Simulation summary

[DFT-PBE] HfSSe [P-3m1], Sb substituting for Hf (next to 6 Se), 1 in 8: calculated energy separation between the highest filled and lowest empty states = 0.000 eV
[DFT-PBE] Ga2In3P3As2 [Cm]: a-axis lattice constant = 7.200 Å, lattice constant b = 4.158 Å, cell length c = 17.10 Å
[DFT (LDA)] BiTlCl4(010) slab [Cmmm], 20.2 Å film: EA = 5.05 eV
[HSE06@PBE] Ga2AlLi3S3Se3(010) slab [Cm], 5.5 Å film: ionization energy = 5.68 eV
[DFT-PBE] Co9WTa2(0001) slab [R-3m], 18.4 Å film (remark: doubtful: it includes the strain energy of another functional's geometry): surface formation energy = 2.73 J/m2
[vdW-DF-C09] CdCl2 [P-3m1]: elastic stiffness constant C44 = 9.07 GPa, Poisson's ratio (Voigt–Reuss–Hill average) = 0.293
[DFT-PBEsol] GeSiN2O [Cm], Ga substituting for Si, 1 in 6: calculated energy separation between the highest filled and lowest empty states = 0.000 eV
[Stillinger-Weber (force field)] Hg8ZnS3Te6 [P31m]: volume per atom = 29.9 Å³ per atom
[AM05] Ru2NbTi(110) slab [P4/mmm], 6.5 Å film: work function φ = 4.21 eV
[MACE-MPA-0 (machine-learned potential)] SrBaH3NO6 [P-6] (remark: doubtful: the cell and its end members may not have kept one structure): mixing enthalpy with respect to P-62m Ba2H3NO6 and P-62m Sr2H3NO6 = 3.273 meV/atom
[SevenNet-0 (machine-learned potential)] WGeSi [I4mm], (110) surface, 9.2 Å film: surface formation energy = 0.95 J/m2
[optB88-vdW] O3-CrKS2, neutral S-site vacancy, 28-atom cell: net spin magnetic moment per cell = 23 Bohr magnetons, largest local magnetic moment (spin contribution) = 3.351 Bohr magnetons
[PBE0@PBE] BiSb3Se2Te4 [Cm] (remark: doubtful: the step to a band edge, which was taken from another method's bands, may not hold here): calculated energy gap = 0.27 eV
[DFT-PBE] Fe2TiScO6 [R3] (remark: not the ground state; doubtful): N(E) within ~0.4 eV of E_F = 0.397 states/eV per atom, spin polarisation near the Fermi level = -92.55 %
[DFT-PBEsol] TiZrN2 [Pm]: N(E) within ~0.4 eV of E_F = 0.400 states/eV per atom
[r²SCAN+D3(BJ)] Ga4P3As [Amm2], neutral Ga-site vacancy (next to 4 P), 32-atom cell, from the pure elements (remark: doubtful: it includes the strain energy of another functional's geometry): E_form = 4.83 eV
[DFT-PBE] MgZn5O6 [P31m]: mass per unit volume = 5.004 g/cm³, mean nearest-neighbour (NN) spacing = 1.996 Å, a-axis lattice constant = 5.694 Å, cell length c = 5.285 Å, mean Zn–neighbor distance (4 nearest neighbors) = 2.006 Å, mean Mg–neighbor distance (4 nearest neighbors) = 1.986 Å
[DFT-PBEsol] WO3 [P2_1/c], N replacing O (site 2 of 3), 8.33% N (remark: doubtful): a-axis lattice constant = 5.355 Å, lattice constant b = 5.360 Å, cell length c = 7.791 Å, change in average atomic volume = 2.421 %
[DFT-PBE] Al3Rh(11-20) slab [P-6m2], 8.7 Å film (remark: doubtful: it includes the strain energy of another functional's geometry): surface formation energy = 1.36 J/m2
[DFT-r2SCAN] ZrHfO4 [I4_1/a]: conduction-band effective mass = 0.86 m0
[PET-MAD-S 1.6 (machine-learned potential)] WC-type NbN [P-6m2], C substituting for N, 1 in 18: substitution energy = 1.54 eV
[AM05] RhTe2 [Pnnm] (remark: doubtful: it includes the strain energy of another functional's geometry): E_f = -0.40 eV atom⁻¹
[HSE06@PBE] GeSiO4(001) slab [P2_1/c], 9.4 Å film: EA = 4.02 eV
[MACE-MPA-0+D3(BJ) (machine-learned potential)] ZnSe [P4/nmm]: volume per atom = 22.7 Å³ per atom; vs expt.: ZnSe (F-43m): volume 22.76 Å³/atom (diffraction)